Computed values

GLLB-SC predicts that tetragonal PbO has a computed direct gap E_g,dir of 3.742 eV. As measured, it has a smallest direct gap of 2.84 eV (300 K, optical absorption).

PBEsol gives Pb2GeMgTe4 in Cmmm an atomic volume of 30 Å^3/atom.

HSE06 predicts that Si2Se3 in P-31m (lattice parameters set to Si2Te3 values) has a N(E) within ~0.2 eV of E_F of 0.422 states/eV per atom.

HSE06 predicts that HfNi8 in I4/mmm has a N(E) within ~0.2 eV of E_F of 0.299 states/eV per atom, a spin polarization near the Fermi level of -38.42 % and a maximum local spin moment of 0.687 Bohr magnetons.

MS0 gives NiPd3 in Cmmm (lattice parameters set to PtPd3 values) a N(E) within ~0.2 eV of E_F of 1.113 states/eV per atom, a mean Fermi velocity ⟨v_F⟩ of 3.086 10⁵ m/s, a spin polarization near the Fermi level of -64.97 % and a maximum local spin moment of 1.193 Bohr magnetons.

r2SCAN predicts that SrTaNO2 in Pmc21 (+2% [010] uniaxial strain) (remark: doubtful) has a reciprocal of the direction-averaged inverse hole effective mass of 0.690 m₀.

SevenNet-0 (machine-learned potential) gives ordered CdS0.5Se0.5 in R-3m a formation energy per atom of -0.5 eV atom⁻¹.

HSE06+D3 predicts that C6H8B2O4 in P-1 (+2.4% biaxial strain in the (010) plane) has an average electron effective mass of 1.59 m₀.

r2SCAN gives CdHg2S2Se in R3m (-0.75% biaxial strain in the (0001) plane) an atomic volume of 27 Å^3/atom.

TM gives CrRh2Se4 in C2/m (parallel spin configuration) a magnetic moment of 0.5 Bohr magnetons per atom.

HSE06 gives Fe6Cu3PdNi2 in P4/mmm a computed electronic band gap of 0.0 eV.

vdW-DF gives B-type Y2O3 ((010) biaxial strain, ε = +3%) a computed direct gap E_g,dir of 4.256 eV. Experiment gives unstrained Y2O3 (cubic, Ia-3) a band gap of 5.6 eV.

OFR2 gives Mn5Pd in P-62m a N(E) within ~0.2 eV of E_F of 1.344 states/eV per atom.

optPBE-vdW gives Ni2Cu7 in Immm a N(E) within ~0.2 eV of E_F of 0.676 states/eV per atom.

r2SCAN+rVV10 predicts that LiZrCoPb in P4/nmm (remark: doubtful: a missing or small moment may come from starting with too little spin, or none) has an energy difference ΔE with respect to the F-43m ordered configuration of 167.5 meV per atom.

LDA predicts that Ba2NbMoO6 in Fm-3m (remark: not the ground state) has a magnetic moment of 0.0 Bohr magnetons per atom.

vdW-DF-cx predicts that Pb3SnSe4 in C2/m has a formation energy per atom of -0.6 eV atom⁻¹.

r2SCAN gives Hg2ZnSb2 in P3m1 an atomic volume of 26 Å^3/atom.

MACE-MPA-0 (machine-learned potential) gives MgTiAg4 in Cmmm (+1.5% [100] uniaxial strain) an atomic volume of 18 Å^3/atom.

r2SCAN predicts that ordered Ta0.2Nb0.8 in C2/m (lattice parameters set to ZrNb4 values) has a N(E) within ~0.2 eV of E_F of 1.478 states/eV per atom.

PET-OMat-S (machine-learned potential) predicts that ordered Zr0.5Ti1.5B in Cm has an atomic volume of 14 Å^3/atom.

PBEsol gives Cs3SbO4 in Imm2 an atomic volume of 26 Å^3/atom.

SOGGA11 predicts that MnFe3In4 in P4/mmm has a magnetic moment of 1.3 Bohr magnetons per atom.

mBJ gives coesite (SiO2) ((100) biaxial strain, ε = -1%) a reciprocal of the direction-averaged inverse hole effective mass of 3.735 m₀.

r2SCAN gives GeBi2S2Te2 in Pmm2 (at 0.5 GPa) an atomic volume of 31 Å^3/atom.

r2SCAN+rVV10 gives Sb4S3 in R-3m (+2% equibiaxial strain in (0001), other strain components zero) an average nearest-neighbor distance of 2.792 Å, a d_min(S–first shell) of 2.723 Å and a first-shell S bond distance (max.) of 2.921 Å.

HSE06 predicts that CdZn5S5Se in P3m1 has a computed electronic band gap of 2.4 eV.

PBEsol predicts that BaZnMnO4 in Fmm2 (remark: doubtful: it relaxed to a cell whose proportions differ from the given one's by over 8%) has a formation energy per atom of -1.8 eV atom⁻¹.

PBEsol gives Ca2Ni2Cu in Immm a formation energy per atom of -0.1 eV atom⁻¹.

rSCAN gives NiH3 in Pm-3m a N(E) within ~0.2 eV of E_F of 0.211 states/eV per atom and a mean Fermi velocity ⟨v_F⟩ of 6.228 10⁵ m/s.

LDA predicts that LiCd2InSe4 in I-42m (+3% equibiaxial strain in (001), other strain components zero) has a computed direct gap E_g,dir of 0.800 eV.

HSE06 gives VSn2O6 in P42/mnm (remark: not the ground state) a strong-absorption edge at α = 10 × 10⁴ cm⁻¹ of 4.813 eV, a reflectivity at 589 nm of 12.69 %, a refractive index at 589 nm of 2.107, a 589 nm extinction coefficient of 0.000, a refractive index at 193 nm of 1.900 and a 193 nm extinction coefficient of 0.926.